{"formula": "CdGa4Sb4Te", "sg": "No. 160", "case": "using the CdGa4Sb4Se cell parameters", "xc": "hybrid DFT (HSE06)", "computed bandgap [eV]": 0.9, "measured": "unstrained CdGa4Sb4Te (alloy, F-43m): band gap = 0.8 eV (300 K, handbook value)"}
{"formula": "Ir5Ru", "sg": "P4/mmm", "xc": "rSCAN", "computed bandgap [eV]": 0.0}
{"formula": "intermetallic Sr2PtCu", "sg": "No. 160", "xc": "PBEsol+SOC", "computed bandgap [eV]": 0.0}
{"formula": "YAgAuIn", "sg": "I-4m2", "xc": "r2SCAN+rVV10", "computed bandgap [eV]": 0.0}
{"formula": "Mn2SnS4", "sg": "Cmmm", "xc": "rev-vdW-DF2+SOC", "remark": "doubtful: the gap is so narrow that the bands may be crossed or inverted", "computed bandgap [eV]": 0.1}
{"formula": "cubic antiperovskite Ca3GeO", "sg": "No. 221", "case": "+1.5% [001] uniaxial strain, lateral dimensions fixed", "xc": "SCAN0", "computed bandgap [eV]": 1.3, "measured": "unstrained Ca3GeO (Imma): band gap = 0.8 eV (powder, diffuse reflectance)"}
{"formula": "RbZn4P2Bi", "sg": "R-3m", "xc": "optB86b-vdW", "computed bandgap [eV]": 0.0}
{"formula": "ordered HgS0.375Se0.625", "sg": "No. 160", "xc": "hybrid DFT (HSE06)", "computed bandgap [eV]": 0.0}
{"formula": "TiGeO4", "sg": "No. 51", "case": "(2+2) SL", "xc": "evGW0@r2SCAN", "computed bandgap [eV]": 4.6}
{"formula": "β-beryllium oxide", "case": "under uniaxial strain of -1% in the [110] direction", "xc": "MN15", "computed bandgap [eV]": 10.7, "measured": "unstrained BeO (wurtzite, P63mc): band gap = 10.6 eV"}
{"formula": "ZnPb4S2Te3", "sg": "No. 160", "xc": "HSE12", "computed bandgap [eV]": 0.9}
{"formula": "TiSn3S3Se5", "sg": "No. 156", "case": "+1.6% [1-100] uniaxial strain, lateral dimensions fixed", "xc": "HSE06+D3(BJ)", "remark": "doubtful: the cells may differ in a second way, such as a distortion that only some of them made, so their differences needn't come from the stated change", "computed bandgap [eV]": 1.0}
{"formula": "lead tin selenide Pb4SnSe5", "sg": "No. 12", "xc": "hybrid DFT (HSE06)", "computed bandgap [eV]": 0.5}
{"formula": "Sc2SeTe2", "sg": "R-3m", "xc": "OFR2", "computed bandgap [eV]": 0.4}
{"formula": "ScTiSnN", "sg": "P63mc", "xc": "DFT (PBEsol)", "computed bandgap [eV]": 0.0}
{"formula": "barium zinc arsenide Ba2ZnAs2", "sg": "No. 72", "xc": "DD-RSH-CAM", "computed bandgap [eV]": 1.3}
{"formula": "Na2SiGeH6", "sg": "No. 6", "xc": "DFT (r2SCAN)", "computed bandgap [eV]": 2.6}
{"formula": "ordered CdS0.2Te0.8", "sg": "No. 44", "xc": "PBEsol+D3", "computed bandgap [eV]": 0.5}
{"formula": "CsSrCO3F", "sg": "No. 187", "case": "(11-20)-plane biaxial strain: +1.5%, cell clamped out of plane", "xc": "DD-RSH-CAM", "computed bandgap [eV]": 9.0}
{"formula": "Ga3AlN2P2", "sg": "No. 8", "case": "under uniaxial strain of +1.5% in the [010] direction", "xc": "hybrid DFT (HSE06)", "computed bandgap [eV]": 0.9}
{"formula": "intermetallic Pd4AuSn", "sg": "No. 12", "case": "under uniaxial strain of +1.5% in the [001] direction", "xc": "DFT (PBEsol)", "computed bandgap [eV]": 0.0}
{"formula": "LuVO4", "sg": "I41/amd", "case": "on the lattice of BiVO4", "xc": "DFT (PBEsol)", "computed bandgap [eV]": 2.8, "measured": "unstrained LuVO4 (I41/amd): band gap = 3.8 eV (single crystal)"}
{"formula": "hafnium platinum sulfide HfPt3S8", "sg": "No. 164", "case": "under biaxial strain of +3% in the (0001) plane", "xc": "GLLB-SC", "computed bandgap [eV]": 0.9}
{"formula": "Ga3P2As", "sg": "No. 156", "case": "(0001)-plane biaxial strain: -2.25%, cell clamped out of plane", "xc": "PBE0@PBE", "computed bandgap [eV]": 2.5}
{"formula": "brookite (titanium dioxide)", "case": "under uniaxial strain of -0.8% in the [001] direction", "xc": "hybrid DFT (HSE06)", "computed bandgap [eV]": 3.9, "measured": "unstrained TiO2 (brookite, Pbca): band gap = 3.0 eV"}
{"formula": "TiSi2C3", "sg": "No. 25", "case": "using the ZrSi2C3 cell parameters", "xc": "LAK", "computed bandgap [eV]": 1.7}
{"formula": "intermetallic VRu2Zn", "sg": "No. 123", "case": "-1.5% [110] uniaxial strain, lateral dimensions fixed", "xc": "HSE03", "computed bandgap [eV]": 0.0}
{"formula": "CdZn2S2Se", "sg": "No. 160", "xc": "mBJ", "computed bandgap [eV]": 2.1}
{"formula": "Mg3HgSe4", "sg": "Cmmm", "case": "on the lattice of Mg3HgS4", "xc": "hybrid DFT (HSE06)", "computed bandgap [eV]": 0.4}
{"formula": "zirconium hafnium niobium selenide Zr2HfNbSe8", "sg": "No. 12", "xc": "MS-B86bl", "computed bandgap [eV]": 0.0}
{"formula": "Cu2O", "sg": "Pn-3m", "case": "+3% biaxial strain in the (110) plane", "xc": "hybrid DFT (HSE06)", "computed bandgap [eV]": 1.9, "measured": "unstrained Cu2O (Pn-3m): band gap = 2.2 eV (0 K)"}
{"formula": "B2NP", "sg": "No. 115", "case": "under biaxial strain of +1.2% in the (110) plane", "xc": "DFT (r2SCAN)", "computed bandgap [eV]": 1.4}